DFT results

compound	space group	system	method	result	experiment
orthorhombic LiO3 (lithium ozonide)	Imm2	compare: mixture	RPBE	volume in RPBE 11.42 Å³ per atom; formation energy in RPBE -0.510 eV per atom; largest moment on an atom in RPBE 0.26 μB	volume = 9.78 Å³/atom (diffraction)
monoclinic Ca4Ni3C5	C2/m	-	PBE	density 3.48 g/cm³; energy above competing phases -24 meV/atom; cohesive energy 5.29 eV/atom; states at Fermi level 0.22 per eV per atom	-
hexagonal BaZnOTe	P6_3mc	-	HSEsol	calculated least direct gap 2.98 eV; density 5.74 g/cm³; energy above competing phases 28 meV/atom	-
orthorhombic Pb2IF3	Cmcm	-	DD-r2SCANH with spin-orbit coupling	calculated band gap 4.3 eV	-
hexagonal ordered Ba0.5Sr0.5O	P-6m2	-	HSE06	calculated least direct gap 4.29 eV	-
Li3Co2Fe2O8	C2/m	element: Fe	PBEsol+U+V (U and V by linear response)	largest moment of an atom by PBEsol+U+V 3.91 μB	-
tetragonal CsN3	I4/mcm	-	r2SCAN+rVV10	calculated least direct gap 4.55 eV	-
tetragonal NaAgMnI4	I-4	-	r2SCAN+rVV10	density 4.32 g/cm³; energy above competing phases 63 meV/atom; cohesive energy 2.72 eV/atom	-
monoclinic Eu2Pt2In	C2/c	-	PBE	volume 24 Å³ per atom	-
SiS2	P41212	-	rev-vdW-DF2	volume 21 Å³ per atom	SiS2 (I-42d): volume = 21.34 Å³/atom (diffraction)
hexagonal Y2Fe3Si	P6_3/mmc	-	r2SCAN	density 6.23 g/cm³; energy above competing phases 88 meV/atom; cohesive energy 4.75 eV/atom; states at Fermi level 0.12 per eV per atom	-
tetragonal BaPaTiTaO6	P4/mmm	-	r2SCAN	net magnetic moment 0.0 μB per atom	-
rhombohedral KTaI3Cl3	R3m	-	DD-r2SCANH with spin-orbit coupling	excess of the least direct gap over the band gap by DD-r2SCANH 0.00 eV	-
NaFeO2	Pmc21	-	r2SCAN+U	volume 13 Å³ per atom	NaFeO2 (Pna21): volume = 13.60 Å³/atom (diffraction)
Co2CrS6	Pnnm	-	PBE	formation energy -0.4 eV per atom	-
cubic EuPt4In	F-43m	-	r2SCAN	largest atomic moment 6.67 μB; magnetisation 0.70 T; size of the spin polarisation at Fermi level 52 %; lead of parallel spins over the best other order 10 meV per magnetic atom	-
tetragonal Be4GaNTe4	I-4	-	r2SCAN	shear modulus 42 GPa; Young's modulus 103 GPa	-
tetragonal Hf2VCo4NiB2	P4/mbm	-	r2SCAN	largest atomic moment 1.01 μB; magnetisation 0.43 T; size of the spin polarisation at Fermi level 81 %; lead of parallel spins over the best other order 8.1 meV per magnetic atom	-
NaFeS2	Pna21	-	r2SCAN	volume 23 Å³ per atom	NaFeS2 (I222): volume = 22.84 Å³/atom (diffraction)
monoclinic VRh3Ge4	Pm	-	r2SCAN	volume 15 Å³ per atom	-
tetragonal Gd2AsTe	I4_1/amd	-	r2SCAN	largest atomic moment 7.04 μB; magnetisation 0.00 T; size of the spin polarisation at Fermi level 0.0 %; lead of parallel spins over the best other order -13 meV per magnetic atom	-
cubic YPtBi (yttrium platinum bismuthide)	F-43m	-	PBE	volume 26 Å³ per atom	-
tetragonal Cu2TiAl	I4/mmm	-	r2SCAN	formation energy -0.3 eV per atom	-
Gd4Bi3	I-43d	-	r2SCAN+rVV10	formation energy -1.0 eV per atom	-